When zinc telluride (R3m, #160) is calculated with DFT-HSE06, the calculated band-gap energy is 2.17 eV. Experiment gives ZnTe (cubic, F-43m) a band gap of 2.26 eV (300 K). We ran PBEsol+DMFT on MoVS₂Se₂ (R3m, #160) (-2.4% biaxial strain in the (0001) plane, other dimensions held) and found that its max. long-lived d moment (PM state) is 0.453 Bohr magnetons, its largest instantaneous d-electron local moment is 1.829 Bohr magnetons and its quasiparticle mass renormalization is 1.425. We ran vdW-DF-cx on B2 VRu (Pm-3m) (at 8 GPa) and found that its atomic volume is 12.9 A^3/atom. When VRu (Pm-3m) at ambient pressure is measured, the volume is 13.50 Å³/atom (diffraction). When KLiCrO4 (I-4) is calculated with PET-OMAD-S (machine-learned potential), the atomic volume is 17.3 A^3/atom. In experiments on KLiCrO4 (Pna21), the volume is 15.01 Å³/atom (diffraction). When ordered Ru₃Al₂.₅Ga₁.₅ (Pm, #6) is calculated with DFT-PBEsol, the D(E) averaged from about 0.4 eV below to about 0.4 eV above EF is 0.573 states/eV per atom. We ran DFT-PBEsol on ordered In₀.₂Sc₀.₈N (I4/m, #87) and found that its hole conductivity effective mass (directional harmonic mean) is 0.433 mₑ, its modulus of rigidity (Hill average) is 141.7 GPa, its Young's modulus (Voigt–Reuss–Hill average) is 345.4 GPa, its c11 is 379.7 GPa and its c12 is 113.3 GPa. When Co4PtRh3 (R3m) (at 5 GPa) is calculated with DFT-r2SCAN, the magnetization M is 1.22 μB/atom. We ran SevenNet-l3i5 (machine-learned potential) on AlInBaO₄ (I4mm, #107) (remark: without LO-TO splitting) and found that its highest optical phonon frequency at Γ is 761 cm^-1. When ZnAg₃YLa (Cm, #8) (-1% biaxial strain in the (100) plane) is calculated with DFT-PBEsol, the atomic volume is 21.4 A^3/atom. We ran MACE-MPA-0 (machine-learned potential) on CuAgCa₂As₂ (P6̄m2, #187) and found that its bulk modulus is 56 GPa. When SnRb₂H₅F (I4mm, #107) is calculated with DFT-r2SCAN, the elastic Debye temperature θD is 191.6 K. When Al₃Se₂ (R3̄m, #166) is calculated with LAK, the calculated band-gap energy is 0.00 eV. When BaSr3Hf4O12 (Amm2) is calculated with LAK, the conduction-band effective mass is 0.60 mₑ. We ran DFT-PBEsol on CuMo8 (I4/mmm) (+1% uniaxial strain along [110]) and found that its atomic volume is 15.0 A^3/atom. When SnZn₂As₃ (Cm, #8) is calculated with DFT-r2SCAN, the lattice parameter along the a axis is 7.056 Å, the unit-cell parameter b is 12.30 Å, the lattice parameter c is 4.090 Å, the density ρ is 5.439 g cm⁻³, the average nearest-neighbor distance ⟨dNN⟩ is 2.474 Å and the interaxial angle β in the conventional cell is 125.4 deg. We ran DFT-PBEsol on W3Ru4Ti (I4/mmm) and found that its calculated band-gap energy is 0.00 eV. When Sn4S6SeTe (R3m) (+5.4% shear strain between [11-20] and [0001]) is calculated with DFT-HSE06, the average nearest-neighbor distance ⟨dNN⟩ is 2.590 Å, the shortest Sn–neighbor distance in the first coordination shell is 2.543 Å and the d_max from Sn to its first coordination shell is 2.889 Å. We ran SevenNet-l3i5 (machine-learned potential) on Zr₄HfC₄P (I4/mmm, #139) and found that its atomic volume is 14.2 A^3/atom. We ran DFT (LDA) on NaAuTe2 (C2/m) and found that its D(E) averaged from about 0.2 eV below to about 0.2 eV above EF is 0.186 states/eV per atom and its mean Fermi velocity ⟨vF⟩ is 8.105 10⁵ m/s. When Pb₂Ir₂Mg (Pmmn, #59) is calculated with rev-vdW-DF2, the calculated band-gap energy is 0.00 eV. When Cd3STe2 (Imm2) is calculated with DFT (LDA), the calculated Eg (direct) is 0.344 eV. When HfRh5 (Cmmm) is calculated with v2-sregTM, the calculated band-gap energy is 0.00 eV. When Hg₄Mg₄S₇Se (P3m1, #156) is calculated with DFT-PBEsol, the conduction-band effective mass is 0.09 mₑ. When Cd2HgMg2S4Se (C2) (C2 order with 56% unlike pairs) is calculated with DFT-PBEsol, the ΔEf is -0.76 eV per atom.